Calculated properties

hexagonal PbBr2 (P-62m)
functional: HSE06
computed minimum vertical gap between the valence and conduction bands: 3.33 eV
measured: PbBr2 (Pnma): optical gap 3.97 eV (8 K, polarized reflectance)

cubic KBaSb (F-43m)
functional: r2SCAN
computed minimum vertical gap between the valence and conduction bands: 1.62 eV

cubic CaPtH6 (F-43m)
functional: HSE06
computed minimum vertical gap between the valence and conduction bands: 4.86 eV

monoclinic KTiF5 (C2/m)
functional: r2SCAN
computed minimum vertical gap between the valence and conduction bands: 4.83 eV

trigonal MgTiTeO6 (P312)
functional: r2SCAN
computed minimum vertical gap between the valence and conduction bands: 2.98 eV

Cs3SbS3 (P213)
functional: HSE06
computed minimum vertical gap between the valence and conduction bands: 3.60 eV
computed Eg^SOC: 3.49 eV

rhombohedral NaHTe (R3m)
functional: rev-vdW-DF2
computed minimum vertical gap between the valence and conduction bands: 2.27 eV

scheelite-type AgTcO4 (I41/a)
functional: HSE06
computed minimum vertical gap between the valence and conduction bands: 2.76 eV

monoclinic BiCd4O(BO3)3 (Cm)
functional: HSE06
computed minimum vertical gap between the valence and conduction bands: 4.17 eV
mass density: 6.39 g cm⁻³
energy above the lowest-energy combination of other phases: 7 meV atom⁻¹

chalcopyrite BeSiAs2
functional: HSE06
computed minimum vertical gap between the valence and conduction bands: 1.65 eV
mass density: 4.11 g cm⁻³
energy above the lowest-energy combination of other phases: -111 meV atom⁻¹

Ra2SrHf3O9 (P21/c)
functional: r2SCAN
computed minimum vertical gap between the valence and conduction bands: 4.27 eV

α-TiNI (Pmmn)
functional: r2SCAN+rVV10
computed minimum vertical gap between the valence and conduction bands: 0.06 eV

rhombohedral Ba2CuO2F (R-3m)
functional: HSE06
computed minimum vertical gap between the valence and conduction bands: 3.86 eV

rhombohedral RbNaH2 (R-3m)
functional: HSE06
computed minimum vertical gap between the valence and conduction bands: 4.22 eV

tetragonal Na2BaUOS4 (P4/mmm)
functional: HSE06
computed minimum vertical gap between the valence and conduction bands: 1.14 eV

H2O (Ibam)
functional: r2SCAN+rVV10
computed minimum vertical gap between the valence and conduction bands: 5.25 eV
measured: H2O (ice, P63/mmc): optical gap 7.4 eV (ultraviolet absorption edge)

Ge2SbTe2I3 (R3m)
functional: HSE06
computed minimum vertical gap between the valence and conduction bands: 1.51 eV

monoclinic Li3AgCr2O8 (C2/m)
functional: HSE06
computed minimum vertical gap between the valence and conduction bands: 2.62 eV

monoclinic Cd3AsI3 (Pm)
functional: HSE06
computed minimum vertical gap between the valence and conduction bands: 1.85 eV

Bi2WO6 (Fmm2)
functional: r2SCAN+U
computed minimum vertical gap between the valence and conduction bands: 3.03 eV

rhombohedral K2LuInSe4 (R-3m)
functional: HSE06
computed minimum vertical gap between the valence and conduction bands: 2.32 eV

BaThS3 (Cmcm)
functional: HSE06
computed minimum vertical gap between the valence and conduction bands: 2.98 eV
mass density: 5.36 g cm⁻³
energy above the lowest-energy combination of other phases: 45 meV atom⁻¹

CaTiN2 (Pmmn)
functional: HSE06
computed minimum vertical gap between the valence and conduction bands: 1.92 eV
mass density: 3.61 g cm⁻³
energy above the lowest-energy combination of other phases: -102 meV atom⁻¹

rhombohedral KIO3 (R3m)
functional: r2SCAN
computed minimum vertical gap between the valence and conduction bands: 2.93 eV
measured: KIO3 (P1): optical gap 4.02 eV (single crystal, 298 K, optical absorption edge)

rhombohedral Cs4CaF6 (R-3c)
functional: HSE06
computed minimum vertical gap between the valence and conduction bands: 7.49 eV

trigonal BaTiTeO6 (P312)
functional: HSE06
computed minimum vertical gap between the valence and conduction bands: 4.24 eV
mass density: 5.01 g cm⁻³
energy above the lowest-energy combination of other phases: -45 meV atom⁻¹

monoclinic RbB3O5 (C2)
functional: r2SCAN
computed minimum vertical gap between the valence and conduction bands: 6.22 eV

rhombohedral PbHfO3 (R3c)
functional: PBEsol
computed minimum vertical gap between the valence and conduction bands: 2.91 eV
measured: PbHfO3 (perovskite, Pbam): band gap 3.4 eV (optical measurement)

orthorhombic Li4Cu2S3 (Fmmm)
functional: HSE06
computed minimum vertical gap between the valence and conduction bands: 2.64 eV

skutterudite IrP3
functional: r2SCAN
computed minimum vertical gap between the valence and conduction bands: 0.62 eV

half-Heusler ZrIrSb
functional: HSE06
computed minimum vertical gap between the valence and conduction bands: 2.45 eV
measured: smallest direct gap 1.9 eV (powder, diffuse reflectance)

SiSeS (Cmmm)
functional: HSE06
computed minimum vertical gap between the valence and conduction bands: 4.18 eV
mass density: 2.07 g cm⁻³
energy above the lowest-energy combination of other phases: 6 meV atom⁻¹
measured: SiSeS (phase not stated): density 2.63 g/cm³ (orthorhombic, shock-synthesised)